Computed values

crystal & symmetry & system & experiment & functional & remark & theoretical E$_g$ [eV] \\
\hline
α-SnCN$_2$H$_5$I$_3$ & #38 & uniaxial strain ε = -1.5% along [010] & - & r2SCAN & - & 0.93 \\
AlB5P6 & Cm & +1.6% uniaxial strain along [100], other dimensions held & - & GFN1-xTB (tight binding) & - & 1.49 \\
SnCdO$_2$ (tin cadmium oxide) & #99 & under 3 GPa & - & PBE+D3(BJ) & - & 0.29 \\
C$_2$SiW & #156 & +4.5% shear deformation between [11$\bar{2}$0] and [1$\bar{1}$00] & - & PBEsol & - & 0.00 \\
rutile SnO2 & P42/mnm & -2% uniaxial strain along [100] & unstrained SnO2 (rutile, P42/mnm): band gap = 3.5 eV & HSE06@PBE & - & 2.77 \\
PbAl$_2$ZrO$_6$ (lead aluminum zirconium oxide) & #155 & - & - & HSE06 & - & 3.31 \\
zinc-blende GaN & F-43m & - & band gap = 3.3 eV (zincblende, 0 K, direct) & PBE0 & - & 3.33 \\
Au2ZnSiS4 & I-42m & at 6 GPa & - & AM05 & - & 0.56 \\
Ti3SnSe8 & - & sheet, +1% biaxial strain in its plane & - & HSEsol & doubtful: the run may have ended in a false, metastable or unconverged electronic or spin state & 0.20 \\
TlBiS$_2$ (thallium bismuth sulfide) & #166 & - & band gap = 0.4 eV & GW (G₀W₀@PBEsol) & - & 0.85 \\
HgZnSe$_2$ (mercury zinc selenide) & #160 & ε$_{biax}$ = +1% in the (0001) plane & - & LDA & - & 0.00 \\
MoSe$_2$Te$_2$Zr & #8 & uniaxial strain ε = +1% along [001] & - & PBE+D3(BJ) & - & 0.00 \\
TiMoIr₃Co₃ & P4̄m2 & (001) plane strained biaxially by +2%, remaining dimensions unchanged & - & LAK & - & 0.00 \\
PbCd$_2$S$_3$ (lead cadmium sulfide) & #9 & -3.6% [010] uniaxial strain, lateral dimensions fixed & - & PBEsol & - & 1.72 \\
cubic LaAlO3 & Pm-3m & -3% uniaxial strain along [111] & unstrained LaAlO3 (amorphous): band gap = 5.6 eV & PBEsol & - & 3.31 \\
AuAlO2 & R-3m & - & - & PBEsol+U+D3 & - & 0.65 \\
SiGe & P3m1 & - & Si0.5Ge0.5 (alloy, amorphous): optical gap = 1.45 eV (film, hydrogenated a-Si,Ge:H, about 50 at.% Ge, glow discharge, Tauc plot) & HSE06 & - & 1.06 \\
Ag2Cu3InSn2 & Pm & at 4.5 GPa & - & r2SCAN & - & 0.00 \\
B$_5$In$_3$N$_8$ & #44 & - & - & r²SCAN+D3(BJ) & - & 0.00 \\
NaBH8O7 & P-1 & - & - & PBE+D3(BJ) & - & 3.98 \\
tetragonal GeO$_2$ & - & uniaxial strain ε = +1% along [100] & unstrained GeO2 (rutile, P42/mnm): band gap = 4.68 eV & PBE & - & 1.61 \\
4H-CSi & #186 & ε$_{biax}$ = +2% in the (11$\bar{2}$0) plane & unstrained CSi (4H, P63mc): band gap = 3.27 eV (indirect) & r2SCAN & - & 2.33 \\
intermetallic Mg$_7$La & #123 & - & - & PBE+SOC & - & 0.00 \\
HfZrTi2O8 & C222 & - & - & HSE06 & - & 3.78 \\
HgZnS2 & P63mc & - & - & PBEsol & - & 0.36 \\
In2GaSe3 & Immm & - & - & PBE & - & 0.00 \\
Bi3InO4Se2 & Amm2 & - & - & LDA & doubtful: the gap is so narrow that the bands may be crossed or inverted & 0.06 \\
cubic perovskite PbSnO3 & Pm-3m & - & PbSnO3 (Fd-3m): band gap = 2.8 eV (powder, UV-vis diffuse reflectance) & HSE06 & - & 3.11 \\
AsIn$_3$PSb & #8 & under biaxial strain of +2.4% in the (100) plane, other dimensions fixed & - & PBEsol & - & 0.00 \\
intermetallic TaNbCo$_4$ & #216 & uniaxial strain ε = +2% along [001] & - & PBEsol & - & 0.00 \\
Mg$_3$CdZn$_2$S$_6$ (magnesium cadmium zinc sulfide) & #6 & - & - & r2SCAN & - & 2.74 \\
InAl$_7$N$_8$ (indium aluminum nitride) & #123 & ε$_{biax}$ = +2% in the (001) plane & - & HSE06@PBE & - & 3.74 \\